compound	space group	system	functional	remark	result	experiment
Sr2Ni4Mg3Zn3	P6/mmm	-	HISS	doubtful: it includes the strain energy of another functional's geometry	energy relative to the Cmmm ordering 10.29 meV/atom	-
MoTi5ZrN7	R3m	-	SevenNet-l3i5 (machine-learned potential)	-	ΔEf -1.5 eV/atom	-
RbInHf2O6	P4/mmm	-	DFT-PBEsol	-	effective mass of electrons 0.44 m_e	-
Ti6Al2C	Fm-3m	-	SevenNet-0 (machine-learned potential)	-	ΔEf -0.5 eV/atom	-
ordered Hf0.5Ti0.5TaSi4	P2	-	PET-OMat-S (machine-learned potential)	-	wavenumber of the lowest-lying optical phonon at the Brillouin zone centre (negative if imaginary) 97.89 cm^-1	-
CSe2	Cmce	at 3 GPa	MACE-MPA-0 (machine-learned potential)	doubtful: it includes the strain energy of another functional's geometry	enthalpy relative to the P42/mnm phase 0.43 meV/atom	-
IrFeMg	Imma	spins parallel	DFT-r2SCAN	-	net spin moment 0.9 μB per atom	-
HfZnF6	P-31c	-	SevenNet-0 (machine-learned potential)	-	ΔEf -3.2 eV/atom	-
SnNd2LaO	P4/mmm	+1% biaxial strain in the (001) plane	DFT-HSE06	doubtful: the run may have ended in a false, metastable or unconverged electronic or spin state	DOS near EF (about ±0.2 eV) 0.795 states/eV per atom; degree of spin polarisation around EF 45.49 %; largest atomic spin magnetic moment 3.165 Bohr magnetons; strain energy 48.47 meV/atom	-
GeS2	P4_2/nmc	at 4 GPa	r2SCAN+D3(BJ)	-	mean atomic volume 20 Å³/atom	GeS2 (I-42d) at ambient pressure: volume = 22.88 Å³/atom (diffraction)
PbSr5S6	P-31m	-	DFT-HSE06	-	effective mass of electrons 1.00 m_e	-
ordered Mg0.4Cd0.6Se0.2S0.2Te0.6	C222_1	-	r2SCAN+D4	-	mh* (harmonic average over directions) 0.396 m_e	-
Y3AgPd2Si2Ge	Amm2	+2% uniaxial strain along [100]	OFR2	-	DOS near EF (about ±0.2 eV) 0.567 states/eV per atom	-
ordered W1.5Mo0.5CuAl5	P4/mmm	+1% biaxial strain in the (001) plane, other dimensions held	DFT-PBEsol	-	strain energy 3.551 meV/atom; avg. in-plane stress (+ = tension) 3.958 GPa	-
L12 Rh3Ti	-	+3.6% biaxial strain in the (110) plane	SCAN	-	computed bandgap energy 0.0 eV	unstrained Rh3Ti (Pm-3m): band gap = 0 eV (a metal, no gap)
FeRb2F5	P4/mmm	-	DD-r2SCANH	-	net spin moment 0.0 μB per atom	-
CrRb3O8	I-42m	on the lattice of K3CrO8	RS-DDH	-	net spin moment 0.1 μB per atom	-
RhHfP	Pnma	-1.5% biaxial strain in the (001) plane	DFT-r2SCAN	-	mean atomic volume 15 Å³/atom	-
Cu3Au2	R-3m	-	DFT-PBEsol	-	mean atomic volume 14 Å³/atom	-
Ag5HCl4	I4/mmm	-	DFT-r2SCAN	-	effective mass of electrons 0.32 m_e	-
ZnCuTe2	P3m1	-	SOGGA	-	DOS near EF (about ±0.2 eV) 0.477 states/eV per atom; average electron speed at the Fermi level 4.938 10⁵ m/s	-
GaZnRuMn	F-43m	spins tetrahedral	DFT-PBEsol	-	computed bandgap energy 0.0 eV	-
W7O6F30	R-3	on the lattice of Te7O6F30	DFT-HSE06	-	computed minimum direct band gap 4.619 eV	-
Al2MgCaO5	Cm	-	DFT-r2SCAN	-	median photon energy hν for optical transitions 11.60 eV	-
Ir2Ti3Ta3	R32	-	MACE-MPA-0 (machine-learned potential)	-	bulk modulus B 208 GPa	-
VWSTe3	P3m1	no spin	r2SCAN+rVV10	-	cell parameter a 3.463 Å; unit-cell edge length c 27.20 Å; theoretical density 7.640 g cm⁻³; nearest-neighbor distance averaged over all atoms 2.600 Å	-
SnCdCa	P6_3/mmc	-	SevenNet-0 (machine-learned potential)	without LO-TO splitting	ω_max(Γ) 136 cm^-1	-
Sr2BaO3	C2/m	-	DFT-r2SCAN	-	mean atomic volume 19 Å³/atom	-
ordered PbHg1.5Zn0.5S3	P3m1	-	DFT-r2SCAN	-	mh* (harmonic average over directions) 0.373 m_e	-
Al2CuAgO4	P-6m2	-	DFT-r2SCAN	-	theoretical density 5.746 g cm⁻³; nearest-neighbor distance averaged over all atoms 1.918 Å; cell parameter a 2.863 Å; unit-cell edge length c 11.78 Å; mean bond length between the Al site and its 6 nearest neighbours 1.910 Å	-
Al3Cu3Ir2	P3m1	+1.5% biaxial strain in the (0001) plane	PET-OMAD-S (machine-learned potential)	-	mean atomic volume 14 Å³/atom	-
InLa2O2	I4/mmm	-1.6% biaxial strain in the (001) plane	PET-OMAD-S (machine-learned potential)	-	mean atomic volume 23 Å³/atom	-